We ran GGA-PBEsol on trigonal In₇AlN₃Sb₅ (No. 156) and found that its ρ is 5.919 g/cc, its mean nearest-neighbour (NN) spacing is 2.427 Å, its cell length a is 4.168 Å, its lattice constant c is 27.63 Å and its average of the 4 shortest interatomic distances from the N site is 2.325 Å.

When orthorhombic TiIrSi₂ (No. 47) is calculated with GGA-PBEsol, the ρ is 9.122 g/cc, the mean nearest-neighbour (NN) spacing is 2.604 Å, the cell length a is 3.500 Å, the unit cell dimension b is 3.857 Å, the lattice constant c is 3.995 Å and the average of the 12 shortest interatomic distances from the Ir site is 2.679 Å.

We ran r²SCAN on trigonal GaAl₂As₂Bi (No. 156) and found that its ρ is 5.185 g/cc, its mean nearest-neighbour (NN) spacing is 2.503 Å, its cell length a is 4.167 Å, its lattice constant c is 10.27 Å and its average of the 4 shortest interatomic distances from the Bi site is 2.668 Å.

We ran GGA-PBEsol on MgCdHF3 (Cmcm) and found that its ρ is 4.325 g/cc, its mean nearest-neighbour (NN) spacing is 1.903 Å, its cell length a is 6.927 Å, its unit cell dimension b is 6.484 Å, its lattice constant c is 6.657 Å and its mean distance between the Cd site and its first-shell neighbors is 1.780 Å.

We ran r²SCAN on orthorhombic Ta₂MoTiSi₄ (No. 25) and found that its ρ is 8.364 g/cc, its mean nearest-neighbour (NN) spacing is 2.590 Å, its cell length a is 2.994 Å, its unit cell dimension b is 7.905 Å, its lattice constant c is 5.184 Å and its average of the 6 shortest interatomic distances from the Mo site is 2.564 Å.

We ran GGA-PBE on cubic Rh₃O₄ (No. 227) and found that its ρ is 7.511 g/cc, its mean nearest-neighbour (NN) spacing is 2.065 Å, its cell length a is 8.703 Å and its mean distance between the Rh site and its first-shell neighbors is 2.069 Å.

When orthorhombic ordered Sn₀.₅Ge₀.₅Se (No. 26) is calculated with rev-vdW-DF2, the ρ is 5.725 g/cc, the mean nearest-neighbour (NN) spacing is 2.637 Å, the cell length a is 4.029 Å, the unit cell dimension b is 4.451 Å, the lattice constant c is 11.30 Å and the average of the 3 shortest interatomic distances from the Se site is 2.713 Å.

We ran GGA-PBEsol on cubic Ge₇C (No. 215) and found that its ρ is 5.444 g/cc, its mean nearest-neighbour (NN) spacing is 2.229 Å, its cell length a is 5.415 Å and its average of the 4 shortest interatomic distances from the C site is 2.106 Å.

We ran DFT-LDA on Cu (Fm-3m) and found that its ρ is 9.688 g/cc, its mean nearest-neighbour (NN) spacing is 2.488 Å, its cell length a is 3.519 Å and its average of the 12 shortest interatomic distances from the Cu site is 2.488 Å. In experiments on Cu (Fm-3m), the density is 8900 kg/m³ (300 K) and a = 3.61 Å (cubic).

When monoclinic InGaAlSb₃ (No. 8) (Cm order with 57% unlike pairs) is calculated with r²SCAN, the ρ is 5.130 g/cc, the mean nearest-neighbour (NN) spacing is 2.689 Å, the cell length a is 7.699 Å, the unit cell dimension b is 13.34 Å, the lattice constant c is 7.707 Å and the ∠(a, c) of the conventional cell is 109.3 degrees.

We ran GGA-PBE on tetragonal MnFe₂Pt₉ (No. 123) and found that its ρ is 17.70 g/cc, its mean nearest-neighbour (NN) spacing is 2.756 Å, its cell length a is 3.916 Å, its lattice constant c is 11.76 Å and its average of the 12 shortest interatomic distances from the Pt site is 2.770 Å.

When monoclinic Li₃SbNi₂O₆ (No. 12) (C2/m order with 56% unlike pairs) is calculated with GGA-PBE, the ρ is 5.085 g/cc, the mean nearest-neighbour (NN) spacing is 2.018 Å, the cell length a is 9.921 Å, the unit cell dimension b is 9.098 Å, the lattice constant c is 5.236 Å and the ∠(a, c) of the conventional cell is 100.3 degrees. Experimentally, Li3SbNi2O6 (C2/m) has a = 5.183, b = 8.968, c = 5.158 Å (powder, X-ray diffraction, on the paper's own axes).

When GaBi3Al4O12 (R3) is calculated with GGA-PBEsol, the ρ is 7.822 g/cc, the mean nearest-neighbour (NN) spacing is 1.968 Å, the cell length a is 5.255 Å, the lattice constant c is 26.54 Å and the average of the 6 shortest interatomic distances from the Bi site is 2.386 Å.

We ran GGA-PBE on orthorhombic In₄PAs₂Sb (No. 25) and found that its ρ is 5.207 g/cc, its mean nearest-neighbour (NN) spacing is 2.658 Å, its cell length a is 4.409 Å, its unit cell dimension b is 8.852 Å, its lattice constant c is 6.224 Å and its average of the 4 shortest interatomic distances from the In site is 2.705 Å.

We ran GGA-PBE on IrCo2NiSi8 (R3m) and found that its ρ is 6.029 g/cc, its mean nearest-neighbour (NN) spacing is 2.321 Å, its cell length a is 3.846 Å, its lattice constant c is 38.27 Å and its average of the 8 shortest interatomic distances from the Ir site is 2.456 Å.

When TiBiAl2O6 (R32) is calculated with GGA-PBE, the ρ is 6.506 g/cc, the mean nearest-neighbour (NN) spacing is 1.965 Å, the cell length a is 5.262 Å, the lattice constant c is 12.99 Å and the average of the 12 shortest interatomic distances from the Ti site is 2.648 Å.

When hexagonal Pb₄C₃Ge (No. 186) is calculated with rev-vdW-DF2, the ρ is 8.864 g/cc, the mean nearest-neighbour (NN) spacing is 2.368 Å, the cell length a is 3.888 Å, the lattice constant c is 26.83 Å and the mean distance between the Pb site and its first-shell neighbors is 2.349 Å.

When hexagonal ZnY₂SnS₆ (No. 187) is calculated with GGA-PBE, the ρ is 3.798 g/cc, the mean nearest-neighbour (NN) spacing is 2.525 Å, the cell length a is 4.360 Å, the lattice constant c is 14.72 Å and the average of the 5 shortest interatomic distances from the Zn site is 2.490 Å.

When orthorhombic ZnGeN2 (Pna21) is calculated with GGA-PBE, the ρ is 5.875 g/cc, the mean nearest-neighbour (NN) spacing is 1.920 Å, the cell length a is 5.510 Å, the unit cell dimension b is 6.492 Å, the lattice constant c is 5.248 Å and the average of the 4 shortest interatomic distances from the Ge site is 1.884 Å. Experimentally, it has a = 5.45 Å (powder, neutron diffraction, on the paper's own axes).

We ran GGA-PBEsol on InSe (I4/mcm) and found that its ρ is 6.135 g/cc, its mean nearest-neighbour (NN) spacing is 2.801 Å, its cell length a is 7.907 Å, its lattice constant c is 6.711 Å and its average of the 2 shortest interatomic distances from the Se site is 2.616 Å. In the lab, InSe (phase not stated) shows a density of 5.55 g/cm³.

When trigonal MgCoO₂ (No. 156) is calculated with GGA-PBE (remark: not the ground state), the ρ is 3.987 g/cc, the mean nearest-neighbour (NN) spacing is 1.979 Å, the cell length a is 3.268 Å, the lattice constant c is 5.190 Å and the average of the 4 shortest interatomic distances from the Co site is 1.990 Å.

We ran PBE+D3(BJ) on hexagonal W₃SnS₈ (No. 187) and found that its ρ is 6.957 g/cc, its mean nearest-neighbour (NN) spacing is 2.450 Å, its cell length a is 3.256 Å, its lattice constant c is 24.09 Å and its average of the 6 shortest interatomic distances from the Sn site is 2.513 Å.

When rhombohedral CsLiTaNbO₆ (No. 160) is calculated with GGA-PBEsol, the ρ is 6.316 g/cc, the mean nearest-neighbour (NN) spacing is 2.001 Å, the cell length a is 5.697 Å, the lattice constant c is 14.30 Å and the average of the 12 shortest interatomic distances from the Cs site is 2.877 Å.

When Mo3Te (Fm-3m) is calculated with DFT-LDA, the ρ is 10.82 g/cc, the mean nearest-neighbour (NN) spacing is 2.746 Å, the cell length a is 6.341 Å and the average of the 8 shortest interatomic distances from the Mo site is 2.746 Å.